First-principles data

At the LAK level, potassium lanthanum hafnium oxide (KLaHf2O6) (space group #121) shows a computed smallest direct gap of 4.730 eV.
According to revTPSS, theta-Al2O3 (space group C2/m) has a computed smallest direct gap of 4.758 eV. As measured, Al2O3 (R-3c) has a band gap of 8.8 eV.